Computed values

HSE run on gadolinium indate in P6_3/mmc, hexagonal finished: computed smallest valence-to-conduction band separation at the same k-point = 3.58 eV
PBEsol ΔSCF, scaled to measurement run on norsethite barium magnesium carbonate in R-3c, rhombohedral finished: estimated E_abs (Ce³⁺, lowest 4f→5d) = 3.93 eV